Calculated properties

La3PtTe2, film with its surfaces parallel to the (100) planes, about 9 Å thick (on the ordered crystal's own axes), with Se for the outermost Te by DFT (r2SCAN) => work function 2.7 eV
Ba3Cr2O8 (space group R-3m) by DFT (r2SCAN) => lattice constant a 5.743 Å, lattice constant c 21.38 Å; vs lab value: a = 5.742, c = 21.387 Å (rhombohedral R-3m, hexagonal axes, 300 K, hexagonal setting, powder neutron diffraction)